Crystal  Space group  System  Functional  Remark  Result  lab value
Dy2O3  P-3m1  -  HSE06  4f levels left out  theoretical VBM–CBM gap 5.8 eV  Dy2O3 (Ia-3): band gap = 4.9 eV (optical edge)
Sc5Sb4S  R-3m  -  r2SCAN+rVV10  -  density ρ 5.25 g/cm3; formation energy with respect to competing phases 42 meV atom⁻¹; cohesive energy 4.83 eV/atom; electronic DOS g(EF) 0.25 per eV per atom  -
Ruddlesden-Popper Sr3Fe2O6  I4/mmm  -  HSE06  -  theoretical VBM–CBM gap 3.3 eV  -
In₂SbP  I-42d  -  HSE06 with spin-orbit coupling where it matters, at 300 K  -  hole density-of-states effective mass (HSE06) 0.33 mₑ  -
PdNiGe₂  P2₁/m  -  r²SCAN  +1.45 eV and +0.77 eV on other faces  r²SCAN adsorption energy difference ΔE_H − ΔE_CO 1.35 eV  -
lithium diphosphate  P-1  (010) facet  r²SCAN  -  E_ads(H₂O) on a metal or metalloid ion -0.71 eV; E_ads(NH₃) on a metal or metalloid ion -0.70 eV; adsorption energy difference (H₂O minus NH₃) at a metal or metalloid cation site -0.01 eV  -
MnWP₂  P6₃/mmc  -  r²SCAN  -  formation energy -0.5 eV/atom  -
Bi₂AuPd₅  Pmma  -  r²SCAN  -  formation energy -0.2 eV/atom  -
L12 scandium trialuminide  -  (221) facet  r²SCAN  -  surface energy per unit area 1.5 J/m2  -
MgPSe₂S  C2/m  (001) facet  r2SCAN+rVV10  -  ionisation energy 6.4 eV  -
AlVB  Cmcm  (010) facet  r²SCAN  -  vacuum work function 3.2 eV  -
Ti5Mn7  P-3m1  -  r²SCAN  -  elongation of the equilibrium crystal shape 1.08; equilibrium morphology flatness 1; Wulff area fraction of the main facet family 42 %; average surface energy γ_avg of the Wulff particle 2.011 J/m2; nanoparticle formation energy (size 5 nm) 0.127 eV/atom; degree of sphericity of the equilibrium crystal habit 0.97  -
InHf₃N  Cmcm  -  PBEsol  -  density ρ 12.71 g/cm3; formation energy with respect to competing phases -19 meV atom⁻¹; electronic DOS g(EF) 0.46 per eV per atom  -
SrBiO3  P21/c  -  r²SCAN  -  density ρ 7.39 g/cm3; formation energy with respect to competing phases -3 meV atom⁻¹; cohesive energy 4.52 eV/atom  -
AlLaCaO₄  I4mm  compare: mixture  BEEF-vdW  -  E_f (BEEF-vdW) -3.221 eV/atom; formation energy uncertainty from the BEEF-vdW ensemble 0.343 eV/atom; ensemble error estimate for the energy with respect to the mixture of competing phases 11 meV atom⁻¹; fraction of the ensemble in which it is lower in energy than the mixture of competing phases 1 %  -
SnRh₅Hf₂  Pbam  -  r²SCAN  -  shear modulus 100 GPa; E 261 GPa  -
BiLuO₄  P2/c  -  HSE06  -  theoretical minimum direct band gap 2.07 eV; theoretical band gap in the presence of spin-orbit coupling 2.06 eV  -
ferrocolumbite (iron(II) niobate)  -  -  HSE06  -  theoretical minimum direct band gap 2.39 eV; density ρ 5.43 g/cm3; formation energy with respect to competing phases -35 meV atom⁻¹  band gap = 2.08 eV (columbite, Fe2+ to Nb5+ charge transfer)
raspite-type PWO  -  (100) facet  r²SCAN  -  surface energy per unit area 0.3 J/m2  -
SnSr₄O₆  R-3c  -  an estimate of Ce³⁺'s light (r2SCAN+U ΔSCF and a learned potential's force constants, scaled to measurement)  -  estimated Eem (Ce³⁺, 5d→4f) 2.22 eV  -
cubic SrTiO3  Pm-3m  ion: Cu, by: interstitial, directions: 1  r2SCAN (on a learned potential's structures, which DFT didn't relax again where its forces were small, with any size correction from that potential's own relaxations)  -  interstitial Cu migration barrier along the lowest-energy path 1.136 eV  -
K₇Cs₆  P6₃/mmc  (10-12) facet  r2SCAN+rVV10  -  surface energy per unit area 0.1 J/m2  -
RuSn₁₁O₂₄  Pmmm  -  r²SCAN  -  density ρ 6.90 g/cm3; formation energy with respect to competing phases 12 meV atom⁻¹; cohesive energy 4.87 eV/atom  -
Ga₂Sr₃O₆  I4/mmm  neutral vacant Ga site, Ga-rich  r²SCAN  -  defect formation enthalpy ΔHf 7.2 eV  -